Computed values

1. Ni-In compound Ni$_3$In (P6$_3$/mmc), (0001) face, 10.4 Å slab: HSE06 hybrid DFT theoretical bandgap energy 0.00 eV [experiment: bulk Ni3In (P63/mmc): band gap 0 eV (a metal, no gap)]
2. titanium tantalum germanide (Ti$_2$TaGe$_6$) (C222): PBEsol+DMFT largest screened d-shell local moment in the paramagnetic phase 0.062 Bohr magnetons, highest instantaneous on-site magnetic moment of the d electrons 1.632 Bohr magnetons, m*/m$_{band}$ 1.084
3. palladium antimonide (Pd$_3$Sb$_2$) (Ibam), neutral vacant antimony site, 30-atom supercell, Pd-rich conditions: HSE06 hybrid DFT (remark: doubtful: it includes the strain energy of another functional's geometry) formation enthalpy 0.86 eV
4. thallium indium titanium fluoride (TlInTiF$_6$) (Cm): GGA-PBEsol theoretical bandgap energy 2.60 eV
5. AgCoF4 (Cmmm), (010) surface, 7.2 Å film: PBEsol+U (remark: not the ground state) IP 7.32 eV
6. TiRu4Ge3 (Pmmm): MACE-MPA-0 (machine-learned potential) formation energy per atom -0.43 eV/atom
7. AgNCO (R$\bar{3}$), chromium dopant on a silver site, site fraction 1/6: r2SCAN meta-GGA M$_{tot}$ per cell 5 Bohr magnetons, maximum local spin moment 3.601 Bohr magnetons
8. calcium titanium oxide (Ca$_4$Ti$_4$O$_{11}$) (Pm), neutral vacant titanium site (5-fold site), 38-atom supercell, referenced to the pure elements: r2SCAN meta-GGA (remark: doubtful: it includes the strain energy of another functional's geometry) formation enthalpy 3.76 eV
9. Sc$_6$Te$_3$SeS$_2$ (C2/m), neutral vacant tellurium site (site 1 of 2), 36-atom supercell, referenced to the pure elements: HSE06 hybrid DFT (remark: doubtful: it includes the strain energy of another functional's geometry) formation enthalpy 3.55 eV
10. La-Ru-Pt compound La$_7$RuPt$_4$ (Cm), cobalt dopant on a platinum site (site 4 of 4), site fraction 1/12: r2SCAN meta-GGA substitution energy 2.88 eV
11. BaMgPtGe2 (I-4m2), (100) surface, 4.4 Å film: r2SCAN+SOC (remark: doubtful: it includes the strain energy of another functional's geometry) E$_{surf}$ 0.72 J m-2
12. Ca-Mn-Al compound CaMn$_4$Al$_8$ (Immm): r2SCAN meta-GGA (remark: not the ground state; doubtful) lattice constant a 4.885 Å, unit-cell edge length b 8.779 Å, c 8.779 Å
13. Ca-Pd-Au compound Ca$_5$PdAu$_4$ (P4/mmm), (110) face, 10.0 Å slab: HSE06 hybrid DFT (remark: doubtful: it includes the strain energy of another functional's geometry) E$_{surf}$ 0.62 J m-2
14. ZnAgCr$_4$Te$_4$Se$_4$ (Imm2): WC magnetic moment 0.81 μB per atom
15. calcium platinum palladium germanide (Ca$_2$Pt$_3$PdGe$_4$) (C222), antimony dopant on a germanium site (site 2 of 3), site fraction 1/12: r2SCAN meta-GGA density of states N(E) averaged over approximately E$_F$ ± 0.4 eV 0.436 states/eV per atom
16. GaRbSbH(11$\bar{2}$0) surface (P3m1), 4.4 Å slab: r2SCAN meta-GGA E$_{surf}$ 0.36 J m-2
17. tantalum germanide (Ta$_2$Ge) (Pnma), aluminum dopant on a germanium site, site fraction 1/8: r2SCAN meta-GGA substitution energy 0.40 eV
18. PtNi8 (I4/mmm), (101) surface, 12.8 Å film: GGA-PBEsol density of states N(E) averaged over approximately E$_F$ ± 0.2 eV 1.619 states/eV per atom, spin polarization near E$_F$ -77.33 %, maximum local spin moment 0.799 Bohr magnetons
19. ordered Hf$_{0.25}$Zr$_{0.75}$SeH$_2$ (R3m): WC formation energy per atom -0.95 eV/atom
20. Co-Cu compound CoCu$_3$ (C2/m): GGA-PBEsol bulk elastic modulus 182 GPa
21. Mg-Cu-Zn compound MgCu$_3$Zn$_2$ (P6$_3$/mmc), (10$\bar{1}$0) face, 7.2 Å slab: optPBE-vdW theoretical bandgap energy 0.00 eV
22. Ca-Mg-Ag compound Ca$_2$MgAg$_3$ (P$\bar{3}$m1), (10$\bar{1}$0) face, 13.0 Å slab: r2SCAN+rVV10 work function 3.33 eV
23. V-Rh-Au compound V$_3$RhAu (I4mm), silver dopant on a rhodium site, site fraction 1/5: vdW-DF3-opt2 density of states N(E) averaged over approximately E$_F$ ± 0.4 eV 0.897 states/eV per atom
24. copper gallium chromium sulfide (CuGaCr$_4$S$_8$) (F$\bar{4}$3m), neutral copper-on-chromium antisite defect, 28-atom supercell: r2SCAN meta-GGA (remark: not the ground state) M$_{tot}$ per cell 19.04 Bohr magnetons, maximum local spin moment 2.875 Bohr magnetons